{"formula": "rhombohedral HfLu₂SrO₆", "sg": "R3, #146", "xc": "HSE06", "calculated band gap Eg [eV]": 6.11}
{"formula": "hexagonal RuTaP", "sg": "P-62m, #189", "xc": "r2SCAN", "remark": "the magnetic order is undecided", "highest magnetic moment on any atom [μ_B]": 0.13, "magnetization [T]": 0.08, "modulus of the electron spin polarization P(EF) [%]": 3, "energetic preference for ferromagnetism over the lowest-lying alternative ordering [meV per magnetic atom]": 2}
{"formula": "orthorhombic FeMnCuSe₃", "sg": "C222, #21", "xc": "r2SCAN", "ρ [g/cc]": 5.03, "formation energy with respect to competing phases [meV/atom]": 54, "cohesive energy per atom [eV atom⁻¹]": 3.75}
{"formula": "hexagonal TaCsSe₃", "sg": "P6₃mc, #186", "xc": "r2SCAN", "calculated smallest direct gap [eV]": 0.28}
{"formula": "orthorhombic NiMgGe", "sg": "Cmcm, #63", "xc": "r2SCAN", "volume [Å³ per atom]": 14.5, "observed": "NiMgGe (Pnma): volume 15.25 Å³/atom (293 K, diffraction)"}
{"formula": "tetragonal MoTiSr₂O₆", "sg": "I4/m, #87", "xc": "r²SCANh", "volume [Å³ per atom]": 12.2}
{"formula": "tetragonal CaAlH₈B", "sg": "P-42m, #111", "xc": "r2SCAN", "volume [Å³ per atom]": 12.4}
{"formula": "triclinic Ir₂TeI₄", "sg": "P-1, #2", "xc": "HSE06", "calculated band gap Eg [eV]": 1.89}
{"formula": "half-Heusler SnInLi", "xc": "r²SCAN+rVV10", "rigidity modulus [GPa]": 29, "Young's modulus of elasticity [GPa]": 71}
{"formula": "tetragonal VFrOF₃", "sg": "P4bm, #100", "xc": "r²SCAN+rVV10", "formation enthalpy [eV atom⁻¹]": -3.07}
{"formula": "Ir10Pd4P5", "sg": "P4/mmm", "case": "no spin", "xc": "r2SCAN", "volume [Å³ per atom]": 14.5}
{"formula": "monoclinic cobaltous oxide (CoO)", "sg": "C2/m, #12", "xc": "r²SCAN+U+rVV10", "highest magnetic moment on any atom [μ_B]": 2.50, "magnetization [T]": 0.00, "energetic preference for ferromagnetism over the lowest-lying alternative ordering [meV per magnetic atom]": -76.1, "observed": "CoO (rock salt, Fm-3m): ordered moment 3.8 μB (for Co)"}